When YPd3S4 [Pm-3n] is calculated with r²SCAN, the volume is 19 Å³ per atom.
When AgAuI2 [C2/c] is calculated with HSEsol, the volume is 33 Å³ per atom.
We ran r²SCAN on Ta4TcC4 [I4/m] and found that its volume is 12 Å³ per atom.
When CsRb5BaSi8O20 [Pc] is calculated with r²SCAN, the volume is 16 Å³ per atom.
When Rb2Sn2O3 [R-3m] is calculated with r2SCAN+rVV10, the volume is 23 Å³ per atom. When it is measured, the volume is 23.07 Å³/atom (diffraction).
When SiO2 [C2/m] is calculated with r²SCAN, the volume is 19 Å³ per atom. As measured, SiO2 (C2/m) has a volume of 20.42 Å³/atom (diffraction).
We ran r²SCAN on Ir2Pt3P10 [P21/c] and found that its volume is 15 Å³ per atom.
We ran r²SCAN on Cu3Zn2Ga [P3m1] and found that its volume is 13 Å³ per atom.
We ran r²SCAN on La3Au3As4 [I-43d] and found that its volume is 24 Å³ per atom.
When ordered CsRb1.5Na0.5TaO4 [R3] is calculated with PBE0, the volume is 24 Å³ per atom.
We ran PBEsol on Sn4AsSe3 [R-3m] and found that its volume is 25 Å³ per atom.
We ran r2SCAN+rVV10 on RbNdTe2 [R-3m] and found that its volume is 39 Å³ per atom. Experiment gives it a volume of 38.70 Å³/atom (diffraction).
When Ti2GaB2 [P-6m2] is calculated with PBEsol, the volume is 12 Å³ per atom.
When La4PtCTe2 [R-3m] is calculated with r²SCAN, the volume is 29 Å³ per atom.
We ran r²SCAN on Zr2V2C3 [C2/m] and found that its volume is 12 Å³ per atom.
When GaP (gallium phosphide) [P63mc] is calculated with r²SCAN, the volume is 20 Å³ per atom. As measured, GaP (F-43m) has a volume of 20.24 Å³/atom (diffraction).